First-principles data

crystal & space group & system & experiment & functional & remark & top zone-centre optical mode [cm-1] \\
\hline
YInS$_{2}$ & R-3m & - & - & GGA-PBEsol & without LO-TO splitting & 261 \\
Ta2RhSi2 & P4/mbm & - & - & PET-OMat-S (machine-learned potential) & doubtful: it relaxed to a cell whose proportions differ from the given one's by over 8%; without LO-TO splitting & 474 \\
barium tin tetrafluoride & Amm2 & - & BaSnF4 (P4/nmm): highest zone-centre phonon 467 cm⁻¹ (powder, Raman at ambient pressure) & PBEsol+D3 & without LO-TO splitting & 331 \\
PbCd$_{2}$S$_{2}$Se & Cmc2$_{1}$ & - & - & HSE06 hybrid DFT & without LO-TO splitting & 286 \\
Fe7Al2 & P-3m1 & +2.4% biaxial strain in the (0001) plane & - & r2SCAN meta-GGA & without LO-TO splitting & 341 \\
SnGeTiO6 & P312 & on the lattice of SnGeSiO6 & - & revPBE0 & without LO-TO splitting & 847 \\
RuCd2 & P4/mmm & - & - & MACE-MPA-0 (machine-learned potential) & without LO-TO splitting & 197 \\
niobium gallium carbide MAX phase & P6$_{3}$/mmc & (10-10) in-plane biaxial strain of +0.8% & - & CHGNet 0.3.0 (machine-learned potential) & without LO-TO splitting & 351 \\
ZrPtPd$_{2}$ & P4/mmm & - & - & r2SCAN meta-GGA & without LO-TO splitting & 193 \\
IrAl5 & Pmmm & +2.4% biaxial strain in the (010) plane, other dimensions held & - & GGA-PBEsol & without LO-TO splitting & 383 \\
CaAl$_{2}$Se$_{4}$ & I-4 & - & - & GGA-PBEsol & without LO-TO splitting & 384 \\
Mg$_{2}$YAs$_{2}$ & P-3m1 & - & - & BLYP & without LO-TO splitting & 264 \\
Ag$_{5}$AuCu$_{2}$ & I4/mmm & - & - & GGA-PBEsol & without LO-TO splitting & 218 \\
CsK3Au2Sb2 & Pm & on the lattice of CsK3Au2As2 & - & r2SCAN meta-GGA & without LO-TO splitting & 195 \\
LaPd$_{2}$Au & P4/mmm & - & - & r2SCAN meta-GGA & without LO-TO splitting & 147 \\
BaP$_{2}$B$_{2}$O$_{7}$ & R-3m & - & - & GGA-PBEsol & without LO-TO splitting & 1336 \\